Computed values

Task: estimate the r2SCAN+D4 result for SiTe (silicon monotelluride) [#36].
Answer: energy barrier for interlayer sliding 5.22 meV/Å² and interlayer slip barrier (harder-to-shear interface if there are two) 5.22 meV/Å²

Q: What does r²SCAN give for HeNb10Si6 [#189] (non-spin-polarized)?
A: The ρ_calc is 6.94 g/cm3, the cohesion energy is 5.90 eV atom⁻¹ and the D(E_F) is 0.31 per eV per atom.

Q: What does r²SCAN give for Ag5Sn2 [C2/m]?
A: The ΔH_f is 0.1 eV atom⁻¹.

Task: estimate the r²SCAN result for CaPt6Ga4 [P-6m2].
Answer: bulk modulus B 171 GPa

Q: What does r2SCAN+rVV10 give for CaCu [#62] (non-spin-polarized)?
A: The cell volume per atom is 23 Å^3/atom.

Q: What does HSE06+D3 give for wurtzite-stannite Ag2HgSnS4?
A: The cell volume per atom is 24 Å^3/atom.

Task: estimate the r²SCAN result for the Sc2Zr(1 0 0) surface [#12].
Answer: O adsorption energy (r2SCAN) -3.646 eV

Task: estimate the r²SCAN result for Sr5Sn3 [#140].
Answer: magnetic moment 0.0 μB per atom

Q: What does r²SCAN give for Li3Cd3Sn [#176]?
A: The cell volume per atom is 19 Å^3/atom.

Q: What does r²SCAN give for the (20-21) surface of ThFe3Al2 [P6/mmm]?
A: The E_surf is 1.7 J/m².

Task: estimate the r²SCAN result for the AgHg2BS4(1 0 2) surface [#121].
Answer: E_surf 0.3 J/m²

Q: What does r²SCAN give for the Y11Pd4Cd9(1 1 0) surface [#65]?
A: The E_surf is 1.1 J/m².

Q: What does HSE06 give for Be35ReO36 [Cm]?
A: The theoretical band gap is 2.1 eV.

Task: estimate the r²SCAN result for Li2IrIn [#216].
Answer: cell volume per atom 15 Å^3/atom
In the lab, Li2IrIn (Fm-3m) shows a volume of 17.01 Å³/atom (diffraction).

Task: estimate the r²SCAN result for the (20-1) surface of Cr2TiSe4 [C2/m].
Answer: COOH adsorption energy using the regularized-restored SCAN (r²SCAN) functional -0.31 eV, HCOO adsorption energy using the regularized-restored SCAN (r²SCAN) functional -1.94 eV and E_ads(COOH) − E_ads(HCOO) (r2SCAN) 1.634 eV

Q: What does r2SCAN+rVV10 give for ordered CdTe0.5Se0.5 [#160]?
A: The ρ_calc is 5.70 g/cm3, the energy relative to competing phases is 19 meV atom⁻¹ and the cohesion energy is 2.57 eV atom⁻¹.

Q: What does r2SCAN+D4 give for PrO(NO3) [Aem2]?
A: The bulk modulus B is 46 GPa.

Q: What does r²SCAN give for the Hf6FeGa2(10-10) surface [#189]?
A: The workfunction is 3.9 eV.

Q: What does r²SCAN give for V5Ga2C3 [#166]?
A: The ΔH_f is -0.6 eV atom⁻¹.

Q: What does r²SCAN give for PuNi2Ga [#194]?
A: The maximum local magnetic moment is 4.63 μB, the saturation magnetisation μ_0M_s is 0.00 T, the magnitude of the spin polarisation P at the Fermi energy is 0.00 % and the energy by which FM order is favored over the best competing order is -26 meV per magnetic atom.

Q: What does B3LYP give for In7Ga24AsO48 [#8]?
A: The ΔH_f is -1.8 eV atom⁻¹.

Q: What does r²SCAN give for the Br_i defect in ScHf3N4 [#221] (remark: with one N atom pushed out of its site)?
A: The partial atomic volume of a single added Br atom is 29.4 Å3.

Task: estimate the r²SCAN result for Ba2Y2Zn8O13 [#8].
Answer: ΔH_f -2.2 eV atom⁻¹

Q: What does r²SCAN give for Zr2O [P-31m]?
A: The crystal elongation from the Wulff construction is 1, the flatness of the equilibrium crystal habit is 1.04, the fraction of the Wulff shape covered by the predominant {hkl} family is 41 %, the weighted surface energy γ̄ (Wulff shape) is 1.779 J/m², the formation energy of a 5 nm nanoparticle is -1.761 eV atom⁻¹ and the sphericity of the Wulff shape is 0.94.

Task: estimate the r²SCAN result for In17NbSe27 [#1].
Answer: maximum local magnetic moment 0.43 μB, saturation magnetisation μ_0M_s 0.00 T, magnitude of the spin polarisation P at the Fermi energy 0.00 % and energy by which FM order is favored over the best competing order -11 meV per magnetic atom

Task: estimate the r2SCAN+rVV10 result for Na3InCl6 [P-31c].
Answer: ρ_calc 2.65 g/cm3, energy relative to competing phases -5 meV atom⁻¹ and cohesion energy 3.27 eV atom⁻¹

Q: What does r²SCAN give for the TiReB(11-21) surface [#189]?
A: The E_surf is 2.9 J/m².

Task: estimate the r2SCAN+rVV10 result for KSmP2S6 [P21].
Answer: ΔH_f -1.2 eV atom⁻¹

Q: What does HSE06+D3 give for Bi2GeTe4 [#160]?
A: The theoretical direct gap E_g^dir is 0.44 eV, the theoretical E_g^SOC is 0.00 eV, the ρ_calc is 7.63 g/cm3 and the energy relative to competing phases is 16 meV atom⁻¹.
In the lab, Bi2GeTe4 (R-3m) shows a band gap of 0.23 eV. In the lab, Bi2GeTe4 (trigonal, R-3m) shows a density of 7.512 g/cm³ (calculated from X-ray cell).

Task: estimate the r²SCAN result for CuHg2GaS4 [#82].
Answer: ρ_calc 6.26 g/cm3, energy relative to competing phases 17 meV atom⁻¹ and cohesion energy 2.89 eV atom⁻¹

Task: estimate the r2SCAN+rVV10 result for the HfZr2Ge2(2 1 0) surface [#127].
Answer: workfunction 3.8 eV

Task: estimate the r²SCAN result for Ca3AuN [#62].
Answer: magnetic moment 0.0 μB per atom